ordered Zr<sub>0.25</sub>Ti<sub>0.75</sub>O<sub>2</sub> (space group C222), uniaxially strained by +1.5% along [010] by rev-vdW-DF2 → calculated band gap 2.25 eV
TlGa2P3 (space group I-4m2) by HSE03 → calculated band gap 0.96 eV
Se (space group C2/m), under an applied pressure of 4 GPa by DFT (PBEsol) → calculated band gap 0.00 eV; vs experiment: Se (gray, helical chains, P3121) at ambient pressure: band gap 1.84 eV
Hg<sub>4</sub>PbSiP<sub>4</sub> (space group Amm2), under an applied pressure of 3 GPa by DFT (PBEsol) → calculated band gap 0.00 eV
NiAuIn (space group P6<sub>3</sub>/mmc), using the NiCoIn cell parameters by DFT (PBEsol) → calculated band gap 0.00 eV
NaFeSn<sub>2</sub>O<sub>6</sub> (space group C2/c), collinear AFM, moments changing sign from one (001) plane to the next by DFT (PBEsol) → calculated band gap 0.91 eV
rutile TiO<sub>2</sub> by PBEsol0 → calculated band gap 4.12 eV; vs experiment: band gap 3.0 eV (rutile, bulk)
ordered Ba<sub>0.5</sub>Sr<sub>0.5</sub>Al<sub>4</sub> (space group Cmmm) by DFT (PBEsol) → calculated band gap 0.00 eV
orthorhombic ZnGeN2 (space group Pna21), -3% biaxial strain in the (001) plane by HSE06@PBE → calculated band gap 3.24 eV; vs experiment: unstrained ZnGeN2 (beta-NaFeO2-type orthorhombic, Pna21): band gap 3.4 eV (powder, UV-vis diffuse reflectance)
ordered W<sub>0.5</sub>Mo<sub>0.5</sub>O<sub>2</sub> (space group P-6m2), -3% biaxial (0001) strain at constant perpendicular cell length by GW (G₀W₀@PBE) → calculated band gap 1.79 eV
rhombohedral BaTiO<sub>3</sub>, uniaxially strained by -1.5% along [0001] by DFT (PBEsol) → calculated band gap 2.13 eV; vs experiment: BaTiO3 (P4mm): band gap 3.3 eV (n-type)
CuF2 (space group Pbca), +1% uniaxial strain along [100] by LDA+U → calculated band gap 2.50 eV
BaAl2ZrO6 (space group R32) by B3LYP → calculated band gap 4.85 eV
Mo<sub>4</sub>SSe<sub>3</sub>Te<sub>4</sub> (space group Pm), uniaxially strained by -0.8% along [010] by HSE06@PBE → calculated band gap 0.85 eV
wurtzite CdSe (space group P6<sub>3</sub>mc) by DFT-LDA → calculated band gap 0.37 eV; vs experiment: band gap 1.74 eV (hexagonal)
ordered K<sub>0.5</sub>Na<sub>0.5</sub>I (space group R-3m) by r²SCAN0 → calculated band gap 5.93 eV
zinc-blende GaAs (space group F-43m), biaxial ε<sub>∥</sub> = +1%, (110) plane by DFT (PBE) → calculated band gap 0.31 eV; vs experiment: unstrained GaAs (zincblende, F-43m): band gap 1.42 eV (300 K, spectroscopic ellipsometry)
24R-SiC by GFN1-xTB (tight binding) → calculated band gap 2.11 eV; vs experiment: band gap 2.73 eV (24R, 8 K, exciton energy gap)
In<sub>5</sub>GaN<sub>6</sub> (space group P3m1) by hybrid DFT (HSE06) → calculated band gap 0.73 eV
Ca<sub>2</sub>TiZrO<sub>6</sub> (space group P4/mmm), under an applied pressure of 8 GPa by AM05 → calculated band gap 2.41 eV
SrZnSi<sub>2</sub>O<sub>6</sub> (space group C2/c) by HSE06@PBE → calculated band gap 6.15 eV
W<sub>3</sub>Se<sub>5</sub>S, sheet, both in-plane lattice constants changed by +1% by DFT (PBEsol) → calculated band gap 1.61 eV
SnHfS<sub>4</sub> (space group P-3m1) by r²SCAN+rVV10 → calculated band gap 1.38 eV
Fe<sub>3</sub>AlH (space group Pm-3m), spin-polarized, FM by SCAN → calculated band gap 0.00 eV